First-principles data

BiNaO2 in C2/c (+1.5% uniaxial strain along [001]) was studied in MACE-MPA-0 (machine-learned potential), where its energy relative to the unstrained structure equals 1.185 meV atom⁻¹ and its longitudinal stress in uniaxial tension (+) or compression (−) equals 1.580 GPa.

Within r2SCAN meta-GGA, rutile cobalt(II) fluoride (-1.2% biaxial strain in the (001) plane) is found to have a magnetic moment of 0.00 μ_B/atom.

SnGaAg in I4mm was studied in DFT (PBEsol) (remark: doubtful), where its mean Fermi velocity ⟨vF⟩ equals 10.71 10⁵ m/s.

TiNbCN in R3m was studied in DFT (PBEsol), where its density of states within about 0.2 eV of the Fermi energy equals 0.334 states/eV per atom and its mean Fermi velocity ⟨vF⟩ equals 6.511 10⁵ m/s.

A 2D slab of ZnH2O2 was studied in HSE06 hybrid DFT, where its ionization energy equals 5.01 eV.

SnCdCu2Te2S2 in Fmm2 (+2% biaxial strain in the (001) plane) was studied in SevenNet-l3i5 (machine-learned potential), where its energy relative to the unstrained structure equals 2.971 meV atom⁻¹ and its average in-plane stress (σxx + σyy)/2 (tensile > 0) equals 0.910 GPa.

AlInMn4B4 in Cmmm (spins ferromagnetic) was studied in WC, where its magnetic moment equals 0.08 μ_B/atom.

Within WC, Ni2Pt3Co2Mn in P4mm (remark: doubtful: it includes the strain energy of another functional's geometry) is found to have a ΔEf of -0.03 eV atom⁻¹.

In experiments on BaSrTi2O6 (alloy, Pm-3m), the smallest direct gap is 3.96 eV (film, optical transmittance). BaSrTi2O6 (BST50) in P4/mmm (-1% biaxial strain in the (110) plane) was studied in GLLB-SC, where its calculated min. direct gap equals 3.940 eV.

NiGe (nickel germanide) in P2_13 was studied in DFT (PBEsol), where its density of states within about 0.2 eV of the Fermi energy equals 0.398 states/eV per atom.

BiSr2AsO6 in I4/m (-4.5% biaxial strain in the (001) plane, other dimensions held) was studied in DFT (PBE) (remark: doubtful), where its harmonic mean of the directional hole effective masses equals 1.125 m0.

Within DFT (PBEsol), ZrAl2BaO6 in R32 is found to have a minimum optical phonon frequency ω_min at the Γ point (imaginary modes negative) of -231.9 cm^-1, an average electronic part of the relative permittivity of 4.909, a static refractive index n(0) averaged over directions of 2.216 and a birefringence n∥ − n⊥ relative to the optic axis of 0.013.

Within DFT (PBEsol), AgPd in Pm is found to have a ρ of 11.50 g/cm3, a ⟨dNN⟩ of 2.772 Å, a cell parameter a of 4.842 Å, a lattice constant b of 2.794 Å, a c lattice constant of 6.865 Å and a β (conventional cell) of 90.04 degrees.

Within DFT (PBE), NbBa2ScO6 in P4/mmm (+1.5% biaxial strain in the (001) plane) is found to have a calculated min. direct gap of 0.786 eV.

Within DFT (PBEsol), In4PAs3 in R3m (+2.4% uniaxial strain along [11-20]) is found to have a volume per atom of 27.8 A^3/atom.

tetragonal perovskite barium titanate (-3.6% biaxial strain in the (001) plane, other dimensions held) was studied in rigid-ion Morse (force field) (remark: doubtful), where its energy relative to the unstrained structure equals 42.16 meV atom⁻¹ and its average in-plane stress (σxx + σyy)/2 (tensile > 0) equals -16.18 GPa.